DFT results

## AgCuAuSn in Pmmm
SG4 results
remark: without LO-TO splitting
ω_max(Γ): 169 cm⁻¹

## TiNbMo3Al3 in Pmm2
PET-OMat-S (machine-learned potential) results
remark: without LO-TO splitting
ω_max(Γ): 344 cm⁻¹

## Zr4As3O in Cmmm
SevenNet-l3i5 (machine-learned potential) results
remark: without LO-TO splitting
ω_max(Γ): 400 cm⁻¹

## carbon disulfide in Cmce, under 4 GPa
HSE06+D3 results
remark: without LO-TO splitting
ω_max(Γ): 1602 cm⁻¹
measured: CS2 (Cmce) at ambient pressure: highest zone-centre phonon 1530 cm⁻¹ (ATR infrared)

## CaTaNbIr3 in I4/mmm
DFT (PBEsol) results
remark: without LO-TO splitting
ω_max(Γ): 270 cm⁻¹

## ZrPd2Si3 in I4/mmm
MACE-MPA-0 (machine-learned potential) results
remark: without LO-TO splitting
ω_max(Γ): 436 cm⁻¹

## ordered Ti0.25Zr0.75S1.5Se0.5 in R-3m
PET-OMAD-S (machine-learned potential) results
remark: without LO-TO splitting
ω_max(Γ): 336 cm⁻¹

## CoPtNi2Ag4 in I4mm
HSE06 hybrid DFT results
remark: doubtful; without LO-TO splitting
ω_max(Γ): 193 cm⁻¹